DFT results

At the SevenNet-0 (machine-learned potential) level, SnSiO4 (space group F-43m) shows an isotropic shear modulus μ (Hill approximation) of 23.74 GPa, a Young's modulus (Voigt–Reuss–Hill average) of 66.09 GPa, a C11 of 118.5 GPa, a C12 of 93.65 GPa, a C44 of 36.56 GPa and an isotropic Poisson ratio (VRH) of 0.392. At the PET-OMat-S (machine-learned potential) level, Ge3Si (space group P-4m2) (+4.5% shear strain between [100] and [001]) (remark: without LO-TO splitting) shows a top zone-centre optical mode of 388 cm⁻¹. According to DFT (PBE), ordered NiGe₀.₅Si₀.₅ (space group Pmc2₁) (-1% biaxial strain in the (010) plane) has a density of states N(E) averaged over approximately EF ± 0.2 eV of 0.286 states/eV per atom, an energy relative to the unstrained structure of 2.277 meV/atom and an average of the two in-plane principal stresses (tension taken as positive) of -2.720 GPa. At the DFT (r2SCAN) level, Mo₂Si₈TiZr (space group Pm) shows a ⟨dNN⟩ (Zr site, 10-fold coordination) of 2.782 Å. According to PET-MAD-S 1.6 (machine-learned potential), tetragonal tungsten trioxide (space group P4/ncc) has a volume of 13.6 Å^3/atom. Experimentally, it has a volume of 13.74 Å³/atom (diffraction). At the GFN1-xTB (tight binding) level, CGe₃Si₂ (space group P3m1) shows a density of states N(E) averaged over approximately EF ± 0.2 eV of 0.096 states/eV per atom, an isotropic shear modulus μ (Hill approximation) of 25.81 GPa, a Young's modulus (Voigt–Reuss–Hill average) of 70.72 GPa, a C11 of 115.9 GPa, a C12 of 89.14 GPa and a C13 of 57.10 GPa. At the DFT (PBEsol) level, PtSiZr (space group Pnma) (-1.5% biaxial strain in the (001) plane) shows a lattice parameter a of 6.484 Å, a b of 3.827 Å, a c of 7.618 Å, a calculated density of 11.05 g/cm³, a mean NN distance of 2.546 Å and a shortest Pt–X distance (X in the first shell) of 2.461 Å. Measurements on PtSiZr (Pnma) find a = 6.597, b = 3.902, c = 7.54 Å (295 K, diffraction, on the paper's own axes). According to hybrid DFT (HSE06), a 2D sheet of ordered W₀.₅Mo₀.₅S₂ (+1.5% biaxial strain in its plane) has a calculated Eg of 2.16 eV. According to DFT (PBE), InGaO3 (space group R32) (remark: doubtful: it includes the strain energy of another functional's geometry) has an enthalpy of formation of -1.62 eV/atom. According to DFT (PBEsol), Mn₆Se₅Te (space group R32) has a calculated Eg of 0.24 eV. At the PET-MAD-S 1.6 (machine-learned potential) level, C₂Hf₄N₃Ti (space group R3m) (+1.5% uniaxial strain along [0001]) shows an energy relative to the unstrained structure of 2.740 meV/atom and a uniaxial stress σ (positive in tension) of 5.124 GPa. According to HSE06@PBE, Mg3ZnO4 (space group Pmmm) has a calculated lowest direct band-gap energy E_dir of 5.133 eV. At the DFT (PBE) level, ClCsI₂Pb (space group Pmmm) (at 2 GPa) shows a longest Pb–neighbour distance in the first coordination sphere of 2.767 Å and a relative volume change of -10.16 %. At the DFT (PBEsol) level, Au2P3 (space group C2/m) (+1.6% uniaxial strain along [010]) shows a longest Au–neighbour distance in the first coordination sphere of 2.352 Å and a mean lateral strain ε_lat of -0.653 %. According to DFT (PBEsol), ZnV2O6 (space group C2) (+2.25% biaxial strain in the (001) plane, other dimensions held) has a calculated Eg of 2.49 eV. In the lab, unstrained ZnV2O6 (C2/m) shows a band gap of 2.09 eV (powder, diffuse reflectance). At the r²SCAN+D3(BJ) level, MoSeTe (space group P6̄m2) (-3% biaxial strain in the (0001) plane) shows a (0001) out-of-plane strain of 1.421 %.